Hf2Ge in I4/mcm was studied in DFT (PBEsol), where its volume per atom equals 18.9 Å³ per atom.
Within DFT (PBEsol), ordered Sr1.5Ca1.5Zn in Pmmm (1/1 SL) is found to have a volume per atom of 35.4 Å³ per atom.
CuIr2Co2Fe3 in P4mm (1/1 SL) was studied in MACE-MPA-0 (machine-learned potential), where its volume per atom equals 12.6 Å³ per atom.
Within DFT-LDA, β-Co is found to have a volume per atom of 10.1 Å³ per atom. Measurements on Co (Fm-3m) find a volume of 11.13 Å³/atom (291 K, diffraction).
RhNaSe2 in R-3m was studied in DFT (PBEsol), where its volume per atom equals 20.1 Å³ per atom.
TiGaRuIr in F-43m (1 + 1 superlattice) was studied in DFT (PBEsol), where its volume per atom equals 13.8 Å³ per atom.
Within hybrid DFT (HSE06), Y3PSb2 in I4/mmm is found to have a volume per atom of 27.4 Å³ per atom.
AuTi3 in P4/mmm was studied in DFT (PBEsol), where its volume per atom equals 16.4 Å³ per atom. Measurements on AuTi3 (Pm-3m) find a volume of 17.83 Å³/atom (diffraction).
Within HSEsol+SOC, LuYGe2 in Pmma (1/1 SL) is found to have a volume per atom of 21.3 Å³ per atom.
Rh3Hf2 in I4/mmm was studied in PET-OMAD-S (machine-learned potential), where its volume per atom equals 16.3 Å³ per atom.
Within r2SCAN-L, CdAgNaSeS in P3m1 (1/1 SL) is found to have a volume per atom of 22.8 Å³ per atom.
Within DFT (PBEsol), Zr6CdIn in F4132 (2 + 2 superlattice) is found to have a volume per atom of 21.4 Å³ per atom.
Ni8IrCoNb2 in P-4m2 (1/1 SL) was studied in DFT (r2SCAN), where its volume per atom equals 11.9 Å³ per atom.
Within DFT (r2SCAN), Fe3C in P6322 (remark: doubtful) is found to have a volume per atom of 10.2 Å³ per atom. Experiment gives Fe3C (Pnma) a volume of 9.70 Å³/atom (320 K, diffraction).
PbSnCdCa4 in R-3m (2/2 SL) was studied in DFT (r2SCAN), where its volume per atom equals 31.8 Å³ per atom.
PbCdAsP in I212121 (1/1 SL) was studied in SG4, where its volume per atom equals 27.8 Å³ per atom.
RhLaBN in P4/nmm was studied in DFT (PBEsol), where its volume per atom equals 13.8 Å³ per atom.
Within DFT (PBEsol), Rh2HfAsP in P3m1 (3/3 SL) is found to have a volume per atom of 16.1 Å³ per atom.
Cu2NaKTeSe in P3m1 (1/1 SL) was studied in LC-ωPBE, where its volume per atom equals 23.6 Å³ per atom.
Within DFT (PBEsol), Ni2Rh4WTa in Amm2 (1/1 SL) is found to have a volume per atom of 13.3 Å³ per atom.
Within PET-MAD-S 1.6 (machine-learned potential), GeC in Cmmm is found to have a volume per atom of 16.0 Å³ per atom.
HfZrSiGeSe8 in I-4 (1 + 1 superlattice) was studied in DFT (r2SCAN), where its volume per atom equals 22.5 Å³ per atom.
AgCuP2N4 in P2221 (2/2 SL) was studied in PET-OMat-S+D3(BJ) (machine-learned potential), where its volume per atom equals 10.3 Å³ per atom.
SrO in P63/mmc was studied in r2SCAN+SOC, where its volume per atom equals 16.9 Å³ per atom. Experiment gives SrO (Fm-3m) a volume of 14.99 Å³/atom (diffraction).
Within PET-MAD-S 1.6 (machine-learned potential), ordered WSi0.5Ge1.5 in Amm2 is found to have a volume per atom of 14.6 Å³ per atom.
SnTi6GeN2 in C2/m (2/2 SL) was studied in DFT (PBEsol), where its volume per atom equals 13.8 Å³ per atom.
Within DFT (r2SCAN), Co2IrW in Amm2 is found to have a volume per atom of 12.7 Å³ per atom.
Within DFT (PBEsol), IrNiGe2 in Pmc21 (1/1 SL) is found to have a volume per atom of 14.3 Å³ per atom.
Within DFT (PBEsol), ZrTl3Cd3 in R3m (2 + 2 superlattice) is found to have a volume per atom of 24.7 Å³ per atom.
Within DFT (r2SCAN), Zn3CoMg2 in R-3m is found to have a volume per atom of 14.8 Å³ per atom.
monoclinic BiBaO3 in C2/m was studied in DFT (r2SCAN), where its volume per atom equals 16.6 Å³ per atom. Measurements on BiBaO3 (C2/m) find a volume of 16.35 Å³/atom (diffraction).
ZnSnSb2 in I-42d was studied in DFT (r2SCAN), where its volume per atom equals 31.5 Å³ per atom.